Calculated properties

Compound  Space group  Case  measured  Method  Remark  Theoretical band gap [eV]
Ga$_3$P$_2$As  P3m1  -1.6% isotropic strain within the (0001) plane  -  HSE06@PBE  -  1.9
TiNbAlC  P$\bar{6}$m2  +0.5% isotropic strain within the (0001) plane  -  DFT (PBEsol)  -  0.0
Zr$_5$AsPTe$_4$  R3m  +1% isotropic strain within the (0001) plane  -  PBE+D3(BJ)  -  0.0
Ga$_6$AlP$_2$As$_5$  Cm  -  -  MS2  -  1.2
cubic perovskite cesium tin bromide  -  under biaxial strain of +2.4% in the (111) plane, other dimensions fixed  -  WC  -  0.4
Nb2CN  Pmc21  at 4.5 GPa  -  r²SCAN+rVV10  -  0.0
double perovskite Sr$_2$InTaO$_6$  -  -  band gap 3.84 eV (powder, diffuse reflectance)  HSE06@PBE  -  6.0
cubic calcium zirconate  Pm$\bar{3}$m  at 3 GPa  -  DFT (LDA)  -  3.3
CdSnO$_2$  P4mm  keeping the MgSnO$_2$ lattice  -  HSE06@PBE  -  1.0
hexagonal sodium antimonide  P6$_3$/mmc  -  band gap 1.1 eV (hexagonal, Na3As type, n-type)  GW (G0W0 from PBEsol)  -  1.0
SiZrO$_4$  I$\bar{4}$m2  under biaxial strain of -3.6% in the (001) plane, other dimensions fixed  unstrained SiZrO4 (phase not stated): band gap 6.5 eV  PBE0@PBE  -  5.8
Mg3Cd3Zn2O8  Pmm2  -3% biaxial strain in the (001) plane  -  DFT (r2SCAN)  -  1.6
RuZrMo$_4$N$_6$  P3m1  +2% strain applied along the [1$\bar{1}$00] axis  -  DFT (PBEsol)  -  0.0
rutile NbO2  P42/mnm  at 2 GPa  NbO2 (I41/a) at ambient pressure: band gap 0.88 eV  revPBE  -  0.0
Ga$_2$AlP$_3$  I$\bar{4}$m2  under biaxial strain of +1.5% in the (001) plane, other dimensions fixed  -  HSE06@PBE  -  2.2
Sr2BN2Br  R-3m  -2% biaxial strain in the (0001) plane  -  revPBE+D3(BJ)  -  2.9
In$_6$P$_4$SbAs  Cm  -  -  DFT (PBE)  doubtful: the gap is so narrow that the bands may be crossed or inverted  0.1
Ta$_3$Ti$_2$WN$_6$  P3  +2.4% isotropic strain within the (0001) plane  -  DFT (PBE)  -  0.0
Hf2ZrS6  R-3  +2% biaxial strain in the (0001) plane, other dimensions held  -  HSE06@PBE  -  1.9
PbSiS₄  I-4  -  -  DFT (PBE)  -  0.9
AgCuNiSn  R3m  at 20 GPa  -  DFT (r2SCAN)  -  0.0
gamma-Si3N4  Fd-3m  -  band gap 4.8 eV (c (cubic))  PBE+D3(BJ)  -  3.4
ordered Sn$_{0.5}$Si$_{0.5}$SSe  -  two-dimensional crystal  -  HSE06@PBE  -  1.0
rock-salt lead selenide  -  -  band gap 0.28 eV (direct)  HSEsol  -  0.6
ordered MoS$_{1.25}$Se$_{0.75}$  Pm  -2.4% isotropic strain within the (001) plane  -  GW (G0W0 from PBE)  -  1.1
Sc5AlN6  Cm  -  -  DFT (LDA)  -  0.6
W3MoS4Se4  Pmm2  -  -  HSE06@PBE  -  1.2
Y3Sc2InN6  Cm  -  -  DFT (PBE)  -  0.7
ZrMoO5  Pm  -1% biaxial strain in the (010) plane  -  DFT (PBE)  -  0.5
LuF3  P-3m1  -3.6% uniaxial strain along [0001]  -  DFT (LDA)  -  6.2
LiCl (lithium chloride)  P6$_3$mc  -  LiCl (Fm-3m): band gap 9.4 eV  HSE06@PBE  -  7.3
Ta3SbN4O4  Cm  -  -  DFT (PBEsol)  -  2.1